Computed values

Crystal & Space group & Case & Method & Remark & Result & measured \\
\hline
orthorhombic Ba$_{2}$InSbSe$_{5}$ & Cmc2$_{1}$ & - & BLYP & - & mean atomic volume 33.4 A^3/atom & volume 29.56 Å³/atom (153 K, diffraction) \\
CdI2-type magnesium iodide & - & - & rev-vdW-DF2 & - & unit-cell parameter a 4.163 angstrom; unit-cell edge length c 6.849 angstrom & a = 4.14 Å (CdI2 type) \\
monoclinic BrInSb$_{2}$Se$_{4}$ & C2/m & - & MS2 & - & calculated band-gap energy 1.24 eV & band gap 1.35 eV (UV-vis diffuse reflectance) \\
Ca3Al2Si3O12 & Ia-3d & - & BLYP & of the electrons alone, at long wavelengths & real part of the refractive index 1.78; n$_{max}$ − n$_{min}$ 0.000 & refractive index 1.742 (grossular, at 589 nm) \\
B2 HfRu & Pm$\bar{3}$m & - & r2SCANh & - & ΔH$_{f}$ -0.97 eV atom⁻¹ & formation enthalpy -0.951 eV per atom (by calorimetry) \\
α-magnesium metal & - & - & PET-OMAD, harmonic, on a structure that the potential relaxed and DFT didn't & the same as without the splitting, since it has no polar mode & highest zone-centre mode frequency (LO/TO splitting included) 251 cm-1 & - \\
monoclinic Sb$_{2}$O$_{5}$ (antimony(V) oxide) & C2/c & - & r2SCAN0 & - & calculated minimum direct energy gap 3.85 eV & - \\
antifluorite sodium sulphide & Fm$\bar{3}$m & - & PET-OMat (a learned potential that was trained on PBE), at its own relaxed structure and not DFT's & - & ΔH$_{f}$ -1.07 eV atom⁻¹ & formation enthalpy -372 kJ/mol (cubic, 298 K) \\
defect chalcopyrite mercury thiogallate & - & on the r2SCAN structure & CAM-B3LYP & - & calculated band-gap energy 5.27 eV & band gap 2.84 eV (defect chalcopyrite, 298 K) \\
Ca(OH)2 & P-3m1 & - & r2SCAN0 & - & calculated minimum direct energy gap 7.16 eV & - \\
trigonal BaCu$_{2}$GeS$_{4}$ & P3$_{1}$21 & - & r²SCAN & - & atomization energy per atom 4.16 eV atom⁻¹ & - \\
monoclinic Ba$_{3}$O$_{15}$Sr$_{2}$Ti$_{5}$ & C2/m & - & MS2 & - & ΔH$_{f}$ -3.26 eV atom⁻¹ & - \\